With DFT (LDA), we obtain for rhombohedral AlBiBr6 (space group R-3) a volume of 27 Å³ per atom. In the lab, AlBiBr6 (P-1) shows a volume of 33.22 Å³/atom (diffraction). Calculations on monoclinic ZnSnPb2S4 (space group Pm) (under an applied pressure of 2 GPa) with MS0 yield a hole mass (harmonic mean over directions) of 0.507 m_e. With DFT-r2SCAN, we obtain for high-temperature cubic SnNi3 (under an applied pressure of 4 GPa) a calculated band gap of 0.0 eV. In the lab, SnNi3 (P63/mmc) at ambient pressure shows a band gap of 0 eV (a metal, no gap). Calculations on MgAl2Se4 (space group R-3m) with DFT (LDA) (remark: doubtful: it includes the strain energy of another functional's geometry) yield a formation energy of -0.9 eV per atom. With PET-OMat-S (machine-learned potential), we obtain for cubic Zr4C (space group Pm-3m) a formation energy of -0.3 eV per atom. Calculations on trigonal MoY2Pb3O9 (space group P-3m1) with revTPSS yield a mean electron effective mass of 0.59 electron masses. With DFT-r2SCAN, we obtain for Sn2Pb2SeTe3 (space group Cmmm) a formation energy of -0.4 eV per atom. With DFT-HSE06, we obtain for cubic In4Ni4Ru3FeMn4 (space group P-43m) a net magnetic moment of 1.4 μB per atom. With DFT-r2SCAN, we obtain for rhombohedral Sc2SiSe (space group R-3m) a volume of 21 Å³ per atom. With DFT-HSE06, we obtain for monoclinic SnGeAs4Te8 (space group C2/m) a calculated band gap of 0.4 eV. With DFT-PBEsol, we obtain for cubic uranium monobismuthide (space group Pm-3m) a density of states within about 0.2 eV of the Fermi level of 2.452 states/eV per atom, a mean Fermi velocity of 1.078 10⁵ m/s, a spin polarisation near the Fermi level of 82.75 %, a shear modulus (Hill average) of 25.74 GPa, a Young's modulus (Hill average) of 70.07 GPa and an elastic constant C11 of 113.6 GPa. With DFT-r2SCAN, we obtain for tetragonal Mg4CsSbAs2 (space group P4/mmm) an elastic Debye temperature of 233.7 K. Calculations on Ca2MgAu4Ga3 (space group P-4m2) with DFT-r2SCAN yield a density of states within about 0.2 eV of the Fermi level of 0.432 states/eV per atom. With DFT-r2SCAN, we obtain for RbPbBr3 (space group Pnma) (on the lattice of CsPbBr3) a mean distance to the nearest neighbour of 3.121 Å and a mean distance from the Rb site to its 9 nearest neighbours of 3.766 Å. Calculations on UCdO4 (space group R-3m) (+4.5% biaxial strain in the (0001) plane) with DFT (LDA) yield a hole mass (harmonic mean over directions) of 2.350 m_e. Calculations on Mo3Co2NiSi3 (space group P3m1) with AM05 yield a density of states within about 0.2 eV of the Fermi level of 0.625 states/eV per atom. With DFT-PBEsol, we obtain for ZrMoWO8 (space group Cm) a mean electron effective mass of 0.84 electron masses. Calculations on trigonal In3Au2Pt6Pd (space group P3m1) with MACE-MPA-0 (machine-learned potential) yield a volume of 17 Å³ per atom. Calculations on rhombohedral PdCo5Fe (space group R3m) (uniaxially strained by -2.4% along [11-20]) with EAM (force field) yield a volume of 12 Å³ per atom. Calculations on tetragonal Pd4Mo (space group I4/m) (biaxial ε∥ = +2%, (001) plane) with MACE-MPA-0 (machine-learned potential) yield a volume of 15 Å³ per atom. Calculations on Ge7Si (space group P-4m2) (+2% uniaxial strain along [100], other dimensions held) with GFN1-xTB (tight binding) yield an energy relative to the unstrained cell of 3.189 meV/atom and a uniaxial stress, positive in tension of 2.082 GPa. Calculations on cubic antiperovskite Ca3GeO (+3% biaxial strain parallel to (001), zero out-of-plane strain) with DFT-r2SCAN (remark: doubtful) yield a median energy of the optical transitions of 2.312 eV. Calculations on orthorhombic Mn2Nb5Ta5 (space group Pmm2) (Pmm2 ordering, 52% unlike pairs) with DFT (LDA) (remark: doubtful: it includes the strain energy of another functional's geometry) yield a formation energy of 0.0 eV per atom. Calculations on MgNbFeAl (space group F-43m) (on the lattice of MgNbRuAl) with DFT-r2SCAN yield a Poisson's ratio (Hill average) of 0.271, a longitudinal speed of sound in a polycrystal of 5.186 km/s, a transverse speed of sound in a polycrystal of 2.909 km/s and an elastic Debye temperature of 386.9 K.